DFT results

| crystal | space group | case | functional | remark | top optical phonon [cm⁻¹] | measured |
|---|---|---|---|---|---|---|
| rhombohedral Sb₂Te₃ | No. 166 | [1-100] axis strained uniaxially by +1.6% | LDA | without LO-TO splitting | 164 | unstrained Sb2Te3 (rhombohedral, R-3m): highest zone-centre phonon 165 cm⁻¹ (Raman spectroscopy) |
| triclinic LiAgGa₂Se₃Te | No. 1 | in the unit cell of LiAgAl₂Se₃Te | PBEsol | without LO-TO splitting | 346 | - |